Computed values

| Compound | Symmetry | Method | Result | expt. |
|---|---|---|---|---|
| AuGeY | P6₃mc | PBE0 | θD 296 K | Debye temperature 289 K (calorimetric, T^3 term of the low-temperature specific heat) |
| Fe₄O₅ | Cmcm | B3LYP | formation enthalpy -1.63 eV/atom | - |